First-principles data

Crystal, Space group, Case, Method, Remark, Result, expt.
ordered AlP0.25As0.75, No. 38, -, WC, -, lowest optical phonon at the zone centre (negative if imaginary) 70.56 cm⁻¹, -
S2W, No. 187, at a pressure of 4.5 GPa, HSEsol, -, calculated band gap 1.61 eV, "S2W (P-6m2): optical gap = 2.0 eV (film, 1 layer, photoluminescence)"
AlNi3Pd3Ti5, No. 44, -, MS-PBEl, -, density of states within about 0.4 eV of the Fermi level 1.038 states/eV per atom, -
Ge3IrPt5, No. 38, -, r2SCAN meta-GGA, -, formation energy -0.30 eV/atom, -
Co2AuSn4, R-3m, at 2.5 GPa, OFR2, -, calculated band gap 0.00 eV, -
HfNbS6Zr, No. 146, -, HSE06 hybrid DFT, -, calculated band gap 0.00 eV, -
TiW2TaC4, C2/m, -, RPA@r²SCAN, -, formation energy -0.41 eV/atom, -
InO6SbSc2, No. 146, -, SevenNet-0 (machine-learned potential), -, volume 13.1 Å³/atom, -
La2Sn3Zn5, No. 115, -, DFT (PBEsol), -, volume 22.0 Å³/atom, -
O3SnZn, No. 155, -, r2SCAN meta-GGA, -, elastic constant C13 114.6 GPa; elastic constant C33 268.9 GPa; elastic constant C44 57.86 GPa; Poisson's ratio (Hill average) 0.347; longitudinal speed of sound in a polycrystal 6.204 km/s; transverse speed of sound in a polycrystal 3.002 km/s, -
Cs2H5In, No. 123, -, MACE-MPA-0 (machine-learned potential), -, volume 22.3 Å³/atom, -
Pd2PtV3, No. 123, -, DFT (PBEsol), -, lowest optical phonon at the zone centre (negative if imaginary) 80.96 cm⁻¹, -
Nb2MnAu9, P4/mmm, -, OFR2, "doubtful: the run may have ended in a false, metastable or unconverged electronic or spin state", density of states within about 0.4 eV of the Fermi level 1.218 states/eV per atom; spin polarisation near the Fermi level -10.31 %, -
PbS2Zn, No. 156, at a pressure of 2 GPa, r2SCAN meta-GGA, -, mean electron effective mass 0.43 m_e, -
Co3Ga2Mn, No. 164, +1.2% uniaxial deformation along [1-100], PBEsol+DMFT, -, calculated band gap 0.00 eV, -
Ag5Al6, No. 71, -, MACE-MPA-0 (machine-learned potential), doubtful: it relaxed to a cell whose proportions differ from the given one's by over 8%, formation energy 0.01 eV/atom, -
NaC9H7O7, No. 2, -, TASK, doubtful, hole mass (harmonic mean over directions) 2.932 m_e, -
LaMg2Si2, No. 123, -, HSE06 hybrid DFT, -, calculated band gap 0.00 eV, -
La3Ru2Ge3, C2/m, +2% biaxial strain in the (010) plane, DFT (PBEsol), -, "density of states within about 0.2 eV of the Fermi level 0.589 states/eV per atom; energy relative to the unstrained cell 7.721 meV/atom; mean in-plane stress, positive in tension 2.655 GPa", -
La2Li3AlGa4, P-4m2, -, PET-OMat-S (machine-learned potential), -, formation energy -0.44 eV/atom, -
BCo3Sm, No. 221, in the unit cell of SmRh3B, PBEsol+DMFT, -, largest lasting moment of a d shell in the paramagnet 0.479 μB; largest instantaneous moment of a d shell 1.507 μB; mass enhancement of the quasiparticles 2.223, -
CrO12W3, No. 8, at a pressure of 15 GPa, r2SCAN meta-GGA, -, calculated smallest direct gap 1.349 eV, -
ordered Zn0.5Hg0.5S0.25Se0.75, No. 156, -, Stillinger-Weber (force field), without LO-TO splitting, highest zone-center phonon frequency 406 cm-1, -
Cl6In2LaTl, No. 146, -, r2SCAN meta-GGA, doubtful: it relaxed to a cell whose proportions differ from the given one's by over 8%, calculated band gap 3.56 eV, -